DFT results

We ran HSE06 on BaNb2O6 (space group C2/m) (remark: without LO-TO splitting) and found that its ω_max(Γ) is 875 1/cm.
We ran PBEsol+SOC on Nd2BiO2 (space group I4/mmm) and found that its near-Fermi-level density of states (DOS, window half-width ≈ 0.2 eV) is 2.085 states/eV per atom, its maximum spin magnetic moment on a single atom is 2.860 Bohr magnetons and its largest magnitude of the atomic orbital moment μ_L is 2.158 Bohr magnetons.
When Cd4SSe2Te (space group P-4m2) is calculated with r2SCAN, the theoretical E_g^dir is 0.941 eV.
When Ca2AsPS6 (space group R3) is calculated with PET-OMAD-S+D3(BJ) (machine-learned potential), the ΔE_f is -1.1 eV atom⁻¹.
We ran HSE06 on Y2ZnIn (space group P4/mmm) (under uniaxial strain of +2.4% in the [001] direction) and found that its near-Fermi-level density of states (DOS, window half-width ≈ 0.2 eV) is 0.540 states/eV per atom, its avg. Fermi velocity v_F is 4.621 10⁵ m/s, its strain-induced change in total energy is 3.298 meV atom⁻¹ and its uniaxial stress (+ tensile, − compressive) is 1.611 GPa.
We ran BEEF-vdW on HfTiAg4Al2 (space group P-6m2) and found that its ΔE_f is 0.1 eV atom⁻¹.
When TaMoSi (space group P-62m) is calculated with PBEsol, the intrinsic resistivity at 300 K is 56 μΩ·cm.
We ran LDA on In2Ga2PAs3 (space group R3m) (at 4 GPa) and found that its atomic volume is 23 A^3/atom.
When strontium zinc oxide (space group R-3m) is calculated with LDA, the lowest zone-center optical phonon frequency (negative if imaginary) is 117.4 1/cm.
We ran PET-OMat-S (machine-learned potential) on MgHf2Au3 (space group P4/mmm) (remark: without LO-TO splitting) and found that its ω_max(Γ) is 222 1/cm.
When InPS4 (space group I-4) (+1% uniaxial strain along [001]) is calculated with HSE06+BSE, the binding energy E_bind of the lowest momentum-direct exciton is 0.387 eV and the BSE refractive index at 589 nm is 2.578. When unstrained InPS4 (I-4) is measured, the refractive index is 2.5125 (at 508.6 nm, along c).
When half-Heusler TiPtGe is calculated with HSE06, the theoretical E_g^dir is 2.563 eV.
We ran HSE06 on Ac2YTl3Te6 (space group C2/m) and found that its energy of mixing ΔE_mix (reference states: AcTlTe2 and YTlTe2, both in space group R-3m) is 8.703 meV atom⁻¹.
We ran PBEsol on Ga2AlAs3 (space group P3m1) (at 4 GPa) and found that its atomic volume is 22 A^3/atom.
We ran MACE-MPA-0 (machine-learned potential) on RbK2LaBr6 (space group R3) and found that its atomic volume is 44 A^3/atom.
When LaScNi2Sn2 (space group P-3m1) (under +2.25% shear between [11-20] and [0001]) is calculated with HSE06, the theoretical band gap E_g is 0.0 eV.
We ran GFN1-xTB (tight binding) on 3R graphite (carbon) (under uniaxial strain of +1% in the [11-20] direction) (remark: without LO-TO splitting) and found that its ω_max(Γ) is 1485 1/cm. Experimentally, unstrained C (diamond, Fd-3m) has a highest zone-centre phonon of 1332 cm⁻¹ (single crystal, Raman).
We ran PBEsol on CdHgZn2Se4 (space group Cm) and found that its atomic volume is 25 A^3/atom.
We ran PBEsol on Li2NaInCl6 (space group R3) (-2.4% (10-10) biaxial strain) and found that its atomic volume is 21 A^3/atom.
We ran r2SCAN on NiPtF6 (space group R-3) (+0.75% biaxial strain in the (10-10) plane) and found that its maximum spin magnetic moment on a single atom is 1.736 Bohr magnetons, its strain-induced change in total energy is 0.407 meV atom⁻¹ and its average in-plane stress (σ_xx + σ_yy)/2 (tensile > 0) is 0.736 GPa.
We ran LDA on InAl3Sb3As (space group P3m1) (remark: doubtful: it includes the strain energy of another functional's geometry) and found that its ΔE_f is -0.1 eV atom⁻¹.
We ran r2SCAN on LaB2C2 (space group P4/mbm) and found that its atomic volume is 12 A^3/atom. Experiment gives LaB2C2 (P4/mbm) a volume of 11.55 Å³/atom (diffraction).
When SnGe3Te4 (space group R3m) is calculated with LDA, the energy of mixing ΔE_mix (reference states: GeTe and SnTe, both in space group R3m) is 21.85 meV atom⁻¹ and the maximum zone-centre vibrational frequency of the computational cell is 137.2 1/cm.
We ran PBEsol on LaLuO3 (space group P-6m2) and found that its theoretical E_g^dir is 2.024 eV. As measured, LaLuO3 (Pnma) has an optical gap of 5.6 eV (at an unstated temperature, on a single crystal).
When hexagonal cadmium sulphide (under uniaxial strain of -1% in the [0001] direction) is calculated with PBEsol (remark: doubtful), the static ε_r is 10. When unstrained CdS (hexagonal, P63mc) is measured, the static permittivity is 8.9 (single crystal).
When Na2RhO2F (space group P-3m1) is calculated with SevenNet-0 (machine-learned potential), the lowest zone-center optical phonon frequency (negative if imaginary) is 76.79 1/cm.
We ran LDA on TaRhNi4 (space group F-43m) (+1.5% (001) biaxial strain) and found that its near-Fermi-level density of states (DOS, window half-width ≈ 0.2 eV) is 1.183 states/eV per atom.
We ran LDA on Ti2ZnGe3 (space group Amm2) and found that its theoretical band gap E_g is 0.0 eV.
When aluminium vanadate (space group C2/m) is calculated with r2SCAN (remark: doubtful), the m_e* is 3.07 m_0.
We ran HSE06 on SnGe6Si (space group I-4) and found that its theoretical band gap E_g is 0.7 eV.
We ran r²SCAN+D3(BJ) on Cd5OSe4 (space group I-4m2) and found that its ΔE_f is -0.8 eV atom⁻¹.
When In7NP3As3 (space group R3m) is calculated with r2SCAN, the atomic volume is 25 A^3/atom.